DFT results

## HfNb2VC4 [R3m], -1% biaxial strain in the (0001) plane
PBE results
calculated energy band gap: 0.00 eV

## Cu-Co compound Cu7Co [Pmmm, orthorhombic]
PBE results
calculated energy band gap: 0.00 eV

## calcium manganese oxide (CaMnO3) [Pnma, orthorhombic], FM ordering
PBE results
E_form: -2.31 eV/atom
observed: CaMnO3 (Pnma): formation enthalpy -1238 kJ/mol (powder)

## gallium tantalum oxide (GaTaO4) [Cmc21, orthorhombic]
PBE results
CBM effective mass: 0.67 m0

## Li3Ni4SnO8 [P-1]
PBE+U results
maximum local spin moment: 1.760 μB

## marcasite-type RuAs2
PBEsol results
crystal density: 8.380 g/cm3
mean NN distance: 2.434 Å
lattice parameter along the a axis: 5.431 Å
lattice parameter b: 6.171 Å
cell length c: 2.967 Å
mean distance d_avg of the 6 nearest atoms from the As site: 2.634 Å
observed: density 8.25 g/cm³ (anduoite (marcasite type)), a = 5.41, b = 6.17 Å (on the paper's own axes)

## zinc blende GaBi [F-43m, cubic], P = 2 GPa
LDA results
average volume per atom: 30.1 Å^3/atom

## Fe-Co-Ni compound Fe2Co3Ni3 [Pmmm, orthorhombic]
SevenNet-0 (machine-learned potential) results
average volume per atom: 11.0 Å^3/atom

## antifluorite Na2Te, ε_[111] = +2.4%, uniaxial
PBE results
frequency of the lowest Γ-point optical mode (negative values denote imaginary frequencies): 119.1 1/cm
average high-frequency dielectric constant: 4.331

## Li2NbBiO6 [R3], +3.6% biaxial strain in the (0001) plane
HSE06@PBE results
calculated energy band gap: 1.42 eV

## GeSb2SeTe3, 2D form
LDA results
remark: doubtful: the gap is so narrow that the bands may be inverted
CBM effective mass: 0.10 m0

## zinc blende BP [F-43m, cubic], ε_[110] = -2%, uniaxial
PBE+D3(BJ) results
calculated energy band gap: 1.06 eV
observed: unstrained BP (F-43m): band gap 2.0 eV (300 K)

## zirconium nitride (ZrN) [Fm-3m, cubic], lattice fixed to that of TiN
PBEsol results
mean NN distance: 2.103 Å
mean distance d_avg of the 6 nearest atoms from the Zr site: 2.103 Å

## AuCu3InBi [P-6m2]
LDA results
remark: doubtful: it includes the strain energy of another functional's geometry
E_form: 0.24 eV/atom

## In4BAsSb4 [R-3m]
PET-OMAD-S (machine-learned potential) results
average volume per atom: 23.9 Å^3/atom

## zirconium niobium nitride (ZrNb6N7) [R-3m, rhombohedral]
PET-OMat-S (machine-learned potential) results
average volume per atom: 11.2 Å^3/atom

## LiIn3As2Se2 [P-4m2, tetragonal]
r²SCAN results
CBM effective mass: 0.08 m0

## indium gallium phosphide (In3Ga2P5) [R3m, rhombohedral], -4.5% biaxial strain parallel to (0001)
LDA results
average volume per atom: 21.3 Å^3/atom

## gallium aluminum oxide (GaAlO3) [R3c, rhombohedral]
AM05 results
average volume per atom: 9.2 Å^3/atom

## bismuth indium sulfide (BiInS3), 2D form
HSE06+D4 results
remark: doubtful
electron affinity (EA): 4.50 eV

## CdGeS2 [I4/mcm, tetragonal], ε_[001] = +2.25%, uniaxial
LDA results
DOS at EF: 0.366 states/eV per atom

## In3GaSe2S2 [P3m1], -1.5% biaxial strain in the (0001) plane
PBE0@PBE results
calculated direct gap Eg,dir: 2.075 eV

## MgAg [R-3m]
PBEsol results
E_form: -0.12 eV/atom
observed: MgAg (B2, Pm-3m): formation enthalpy -0.195 eV/atom

## calcium titanium oxide (CaTiO3) [R3m, rhombohedral]
MACE-MPA-0 (machine-learned potential) results
E_form: -3.24 eV/atom
observed: CaTiO3 (perovskite, Pnma): formation enthalpy -1658.5 kJ/mol (298 K)

## Al-Cu compound AlCu [Cmmm, orthorhombic], lattice fixed to that of CoCu
PBE results
mean NN distance: 2.452 Å
mean distance d_avg of the 10 nearest atoms from the Al site: 2.508 Å

## Nb3N2O3 [Cmc21, orthorhombic]
AM05 results
electronic DOS in a window of about ±0.4 eV centered on the Fermi energy: 0.271 states/eV per atom

## half-Heusler MgAuSn
PBE results
E_form: -0.45 eV/atom

## AuBr [P42/ncm]
MACE-MPA-0+D3(BJ) (machine-learned potential) results
remark: without LO-TO splitting
highest-frequency Γ mode without LO–TO splitting: 243 1/cm

## barium strontium zirconium oxide (BaSrZr2O6) [Pmm2, orthorhombic], ε_[100] = -2%, uniaxial
PBEsol results
longest Sr–X distance (X = first-shell neighbor): 3.199 Å
average strain perpendicular to the loading direction: 0.540 %

## Ga5AlP3As3 [Pmm2, orthorhombic]
revPBE results
orientationally averaged effective hole mass (harmonic average): 0.191 m0

## Zr4SSe6Te [P3m1, trigonal], -1% biaxial strain parallel to (0001)
LDA results
calculated energy band gap: 0.00 eV

## 2H-SnS2, -1.6% biaxial strain parallel to (0001)
BLYP+D3(BJ) results
strain-induced change in total energy: 4.705 meV per atom
mean in-plane stress (negative in compression): -2.177 GPa